As measured, TaS2 (Fmm2) has a volume of 35.06 Å³/atom (diffraction). Within PBE+D3(BJ), 1T-TaS2 in P-3m1 is found to have an atomic volume of 18 Å^3/atom.
The (110) face of D03 TaW3 (6.7 Å film) was studied in DFT-LDA, where its average distance from each atom to its closest neighbor equals 2.682 Å, its geometric slab thickness excluding atomic radii equals 4.504 Å and its min. internuclear distance equals 2.663 Å.
Within DFT (PBEsol), the (010) face of Pd2GeSi in P21/m (3.5 Å film) is found to have an average distance from each atom to its closest neighbor of 2.385 Å, a geometric slab thickness excluding atomic radii of 3.022 Å and a min. internuclear distance of 2.346 Å.
Within vdW-DF2, a neutral platinum-site vacancy (V_Pt) in Re2RuPtSi2 in Pmn21 (24-atom cell, from the pure elements) (remark: doubtful: it includes the strain energy of another functional's geometry) is found to have an E_form of -0.7 eV.
Zn2Cd2S3Se in Amm2 was studied in RPBE (remark: doubtful: it includes the strain energy of another functional's geometry), where its E_form equals -0.7 eV per atom.
Measurements on bulk SnS (orthorhombic (GeS-type, Pnma)) find a band gap of 1.16 eV (single crystal, 20 K, x-polarised optical absorption). The (010) surface of SnS in Pnma (8.0 Å film) was studied in PBE0@PBE, where its computed E_g equals 2.3 eV.
A sheet of VF4 in P21/c (2 layers) was studied in DFT-LDA, where its conduction band minimum below the vacuum level equals 7.4 eV.
Within SevenNet-0 (machine-learned potential), ScInGa2O6 in R3 is found to have a compression modulus of 180 GPa.